First-principles data

According to SevenNet-0 (machine-learned potential), RhNi3Al4 (P4/mmm) (remark: without LO-TO splitting) has an ω_max(Γ) of 365 cm^-1.
According to GGA-PBEsol, ordered CdS0.2Se0.2Te0.6 (Cm) (+4.5% equibiaxial strain in (001)) (remark: doubtful: two programs disagree under PBEsol) has a ΔE vs. the undeformed cell of 15.99 meV atom⁻¹.
According to r²SCAN, NpF4 (I41/amd) has a theoretical energy gap of 0.54 eV.
At the PBE+U level, Eu2Y4FeCu (Pmc21) shows a volume per atom of 28.9 Å3/atom.
At the HSE06 level, PbCdSTe (R3m) shows a theoretical minimum direct band gap of 1.136 eV.
At the GGA-PBEsol level, Ga2Al2NSb3 (C2) shows a Hill-averaged shear modulus G_H of 34.28 GPa, an E_VRH of 88.44 GPa, a VRH Poisson's ratio of 0.290, a longitudinal sound velocity v_l (polycrystalline) of 4.724 km/s, a transverse elastic wave velocity in the polycrystal of 2.569 km/s and a Θ_D (elastic) of 300.5 K.
According to r2SCAN+D3(BJ), C14H12O8S4 (P-1) (+1% biaxial strain in the (001) plane) has a volume per atom of 11.2 Å3/atom. As measured, unstrained C14H12O8S4 (P-1) has a volume of 11.43 Å³/atom (100 K, diffraction).
According to r²SCAN, LaMnGe (Pmmn) (magnetic moments in a 90° spiral) (remark: doubtful) has an energy relative to the ferromagnetically initialized state of -71.01 meV per Mn atom.
At the GGA-PBEsol level, MgHgZnS3 (P3m1) shows a conduction-band effective mass of 0.12 m_e.
According to MACE-MPA-0 (machine-learned potential), Li2RuO3 (C2/m) (remark: doubtful: it relaxed to a cell whose proportions differ from the given one's by over 8%) has a formation energy per atom of -1.64 eV per atom.
At the PET-OMat-S (machine-learned potential) level, CoNi2 (C2/m) (remark: without LO-TO splitting) shows an ω_max(Γ) of 276 cm^-1.
According to MS1, Ti2Mo2C3 (R-3m) has a near-Fermi-level density of states (DOS, window half-width ≈ 0.2 eV) of 0.522 states/eV per atom.
According to PET-OMat-S (machine-learned potential), TaCo3 (I4/mmm) has a relative energy E_rel (reference: R-3m structure) of 45.63 meV atom⁻¹.
At the WC level, ordered GaP0.875Sb0.125 (I-42m) (+0.8% equibiaxial strain in (001)) shows a theoretical minimum direct band gap of 1.074 eV.
According to mBJ, ordered Sn0.75Si0.25SSe (P2/m) (-0.75% equibiaxial strain in (100)) has a conduction-band effective mass of 0.46 m_e.
At the GGA-PBEsol level, RuNi2AgCu4 (R-3m) shows a magnetization M of 0.18 μB/atom.